Simulation summary

[r2SCAN+rVV10] Ag2SnSiTe4 in Fmm2, (110) surface, ending in Te over Te and Ag2SnSi, from the bulk band edges: E_vac − E_CBM = 4.49 eV
[r2SCAN+rVV10] C3H6N7NaO2 in C2/c, (11-2) surface, ending in H (out of Na2H6) over H2O (out of CH2NO2), N (out of HN2), N, C (out of CN2), CN, 2 N (out of CN2), HN (out of HN2), CHNO2 (out of CH2NO2) and Na2H6, from the bulk band edges: E_vac − E_CBM = 2.25 eV
[r2SCAN+rVV10] Mn1 Sb2 Sr2(010) slab in Pnma, SrSb termination above Mn, from the bulk band edges: E_vac − E_CBM = 2.95 eV
[r2SCAN+U] Cr1 F6 Nb1(110) slab in I4/mmm, a half layer of F termination above CrNbF4, from the bulk band edges: E_vac − E_CBM = 3.69 eV
[r2SCAN meta-GGA] O3 Pd1 Sr2(110) slab in Immm, O termination above Sr2PdO2, from the bulk band edges: E_vac − E_CBM = 4.48 eV
[HSE06 hybrid DFT] β-zinc diphosphide(110) slab in P21/c, 2 Zn termination above ZnP, from the bulk band edges: E_vac − E_CBM = 3.36 eV
[r2SCAN+rVV10] Sb8Se3S9 in P-1, (001) surface, ending in Se over S, 2 Sb, 2 S and Se, from the bulk band edges: E_vac − E_CBM = 4.19 eV
[HSE06 hybrid DFT] Ca3 Mo1 O6(11-20) slab in R-3, O (out of CaO2) termination above 2 Ca, from the bulk band edges: E_vac − E_CBM = 1.79 eV
[HSE06 hybrid DFT] La3 O6 Rh1(14-50) slab in R-3, LaO2 termination above LaRhO2, from the bulk band edges: E_vac − E_CBM = 1.23 eV
[HSE06 hybrid DFT] 2H-tungsten disulfide(0001) slab in P63/mmc, S termination above W, from the bulk band edges: E_vac − E_CBM = 3.81 eV; vs measured: WS2 (R3m): electron affinity = 3.62 eV (film, 1 layer, inverse photoemission with UPS)
[r2SCAN meta-GGA] Ag1 Ga1 Se4 Zn2(110) slab in I-42m, AgGaSe2 termination above Se, from the bulk band edges: E_vac − E_CBM = 4.45 eV
[HSE06 hybrid DFT] ZnIn2SnAs4 in I-42m, (110) surface, ending in As over 2 In, from the bulk band edges: E_vac − E_CBM = 4.58 eV
[HSE06 hybrid DFT] Ba1 Hf2 O5(001) slab in C2/m, a half layer of Ba termination above O, from the bulk band edges: E_vac − E_CBM = -0.26 eV
[HSE06 hybrid DFT] M-type LuTaO4 in C2/c, (010) surface, ending in 2 O over Lu, from the bulk band edges: E_vac − E_CBM = 3.04 eV
[r2SCAN+U] spinel zinc chromite(110) slab, a half layer of O termination above a half layer of Cr, a half layer of O and ZnCrO2, from the bulk band edges: E_vac − E_CBM = 3.03 eV
[HSE06 hybrid DFT] Ba3 Hf2 O9 Ti1(10-12) slab in P-3m1, a half layer of O termination above Ba3Hf2TiO3, from the bulk band edges: E_vac − E_CBM = 2.84 eV
[HSE06 hybrid DFT] Mg3SbN in Pm-3m, (110) surface, ending in half a plane of Mg over MgSbN, from the bulk band edges: E_vac − E_CBM = 1.91 eV
[HSE06 hybrid DFT] bismuth tantalate(01-1) slab in P-1, O termination above O and TaO, from the bulk band edges: E_vac − E_CBM = 4.43 eV
[r2SCAN+U] dittmarite-type KNiPO4·H2O(100) slab, O termination above H, from the bulk band edges: E_vac − E_CBM = 2.11 eV
[HSE06 hybrid DFT] Heusler Fe2TiSi(111) slab, Fe termination above Si, from the bulk band edges: E_vac − E_CBM = 2.20 eV
[HSE06 hybrid DFT] CBTSe(011) slab in Ama2, Se termination above 2 Cu, from the bulk band edges: E_vac − E_CBM = 4.01 eV
[r2SCAN meta-GGA] Se7 Te1 Zn8(110) slab in F-43m, Zn4TeSe3 termination above Zn4Se4, from the bulk band edges: E_vac − E_CBM = 4.17 eV
[HSE06 hybrid DFT] Cu2 Se1 Te2 Zr1(100) slab in C2/m, Cu termination above TeSe, from the bulk band edges: E_vac − E_CBM = 4.13 eV
[r2SCAN meta-GGA] Ba1 O8 Ti1 V2(0001) slab in P-3m1, a half layer of Ba termination above O, from the bulk band edges: E_vac − E_CBM = 2.98 eV
[r2SCAN meta-GGA] orthorhombic silver sulfate(001) slab, 2 O termination above Ag2S, from the bulk band edges: E_vac − E_CBM = 4.56 eV
[HSE06 hybrid DFT] Sn2H3CPO3Cl2(001) slab in P-1, Cl termination above Sn, from the bulk band edges: E_vac − E_CBM = 3.40 eV
[r2SCAN meta-GGA] olivine magnesium orthogermanate(100) slab, Mg termination above 2 O, from the bulk band edges: E_vac − E_CBM = 1.60 eV
[HSE06 hybrid DFT] K1 Li3 O4 Pb1(010) slab in P-1, K termination above O, from the bulk band edges: E_vac − E_CBM = 2.09 eV
[r2SCAN meta-GGA] H7 K2 O9 P3(101) slab in P-1, H (out of HO) termination above O, H, HO, P, O (out of HO) and P, from the bulk band edges: E_vac − E_CBM = -0.01 eV
[r2SCAN+rVV10] cubic potassium hexachlorotellurate(211) slab, a half layer of Cl termination above KTeCl (out of K2TeCl2) and 4 Cl, from the bulk band edges: E_vac − E_CBM = 3.69 eV
[HSE06 hybrid DFT] KSn2Cl5 in I4/mcm, (101) surface, ending in half a plane of Cl over Cl and Sn, from the bulk band edges: E_vac − E_CBM = 3.17 eV
[r2SCAN+rVV10] Mg2SnSiAs4 in I-4, (001) surface, ending in half a plane of MgSn over 2 As, from the bulk band edges: E_vac − E_CBM = 3.91 eV